When In5P2As2Sb [Imm2] is calculated with DFT (LDA), the volume is 27.4 Å³/atom.
We ran HSE06+D3(BJ) on SnPt2S4Se2 [P3m1] (remark: without LO-TO splitting) and found that its top optical phonon is 357 cm-1.
We ran DFT-HSE06 on Y2Pd4AlGa3 [Amm2] and found that its lowest optical phonon at the zone centre (negative if imaginary) is 53.25 cm⁻¹.
When TiPtSi [F-43m] (12 GPa) is calculated with DSH, the calculated smallest direct gap is 2.675 eV.
When calcite-type GaBO3 [R-3c] (-0.8% uniaxial strain along [0001]) is calculated with HSE06@PBE, the calculated smallest direct gap is 6.096 eV.
We ran SevenNet-l3i5 (machine-learned potential) on Be2HgZnTe4 [Cm] and found that its energy of formation is -0.30 eV/atom.
We ran PET-OMat-S+D3(BJ) (machine-learned potential) on BaMg2N2 [P-3m1] (9 GPa) and found that its mean lattice thermal conductivity at 300 K is 8.905 W/(m K), its lattice thermal conductivity across the c axis at 300 K is 10.34 W/(m K), its lattice thermal conductivity along the c axis at 300 K is 6.029 W/(m K) and its mean lattice thermal conductivity at 300 K with a single isotope of each element is 9.086 W/(m K).
When AlSc2Zr [P4/mmm] (in the MgSc2Zr lattice) is calculated with r2SCAN+SOC, the density of states within about 0.2 eV of the Fermi level is 0.929 states/eV per atom and the mean Fermi velocity is 2.564 10⁵ m/s.
We ran DFT-r2SCAN on HfPdGe2 [P4/mmm] and found that its volume is 16.7 Å³/atom.
When In2GaAs2P [Cm] is calculated with PET-OMAD-S (machine-learned potential), the bulk modulus is 60 GPa.
When HfTi2Ga [Pmmm] is calculated with DFT-HSE06, the bulk modulus is 117 GPa.
When KLiBe2P2 [C2/m] is calculated with DFT-HSE06, the density is 2.046 g/cm³, the mean distance to the nearest neighbour is 2.425 Å and the mean distance from K to its 12 nearest neighbours is 3.375 Å.
When Hf3S2Se3Te [P3m1] (-2.4% (0001) biaxial strain) is calculated with DFT-r2SCAN, the calculated band gap is 0.00 eV.
When CaB2ZrO6 [R-3c] is calculated with r2SCAN+rVV10, the mean electron mass is 2.02 m_e.
When LaAlSn [P-6m2] is calculated with DFT-HSE06 (remark: without LO-TO splitting), the top optical phonon is 318 cm-1.
When Cd2Zn3S2Te3 [R3m] is calculated with PET-OMat-S+D3(BJ) (machine-learned potential), the energy of formation is -0.47 eV/atom.
We ran HSEsol on TiZrSb [I4/mmm] and found that its calculated band gap is 0.00 eV.
When Zn2GeSiSbP3 [P1] (on the lattice of Zn2SnSiSbP3) is calculated with SCAN0, the calculated smallest direct gap is 2.250 eV.
When MoSnSSe3 [P3m1] is calculated with optB88-vdW, the energy of formation is -0.29 eV/atom.
We ran RS-DDH on SrTiF6 (strontium fluorotitanate) [R-3m] and found that its calculated smallest direct gap is 9.119 eV.
We ran optB86b-vdW on AgFeSb [P4/nmm] (remark: doubtful: it includes the strain energy of another functional's geometry) and found that its energy of formation is 0.14 eV/atom.
When H3OCl [R3m] is calculated with DFT (LDA) (remark: doubtful: it relaxed to a cell whose proportions differ from the given one's by over 8%), the volume is 9.9 Å³/atom.
We ran r2SCAN+rVV10 on TeSnO4 [P213] and found that its volume is 16.2 Å³/atom.
We ran HSE12s on LaAgMgAl4 [P4/mmm] and found that its bulk modulus is 64 GPa.
We ran rVV10 on MgPdTe [F-43m] (remark: without LO-TO splitting) and found that its top optical phonon is 176 cm-1.
As measured, Zn5CdSe6 (alloy, F-43m) has a band gap of 2.43 eV (295 K, free-exciton photoluminescence). When Zn5CdSe6 [P31m] is calculated with optB86b-vdW, the calculated band gap is 1.06 eV.
When Zr2As [I4/mmm] (+2% uniaxial deformation along [001]) is calculated with DFT-r2SCAN, the mean transverse strain is -0.481 %.
We ran HSE06+BSE on BeGa2SiN4 [I-42m] and found that its refractive index at 589 nm with excitons is 2.316.
We ran DFT-r2SCAN on PbBiVO5 [P-1] and found that its static permittivity is 24.0.
We ran DFT-PBEsol on W2Al2S3O5 [P1] and found that its energy of formation is -1.59 eV/atom.
We ran DFT-PBEsol on SrMgAg5 [I-4m2] (+1.5% uniaxial deformation along [001]) and found that its density of states within about 0.2 eV of the Fermi level is 0.400 states/eV per atom, its energy relative to the unstrained cell is 1.309 meV/atom and its uniaxial stress, positive in tension is 1.420 GPa.
We ran DFT-r2SCAN on Sr2AsBr [R-3m] and found that its volume is 33.2 Å³/atom.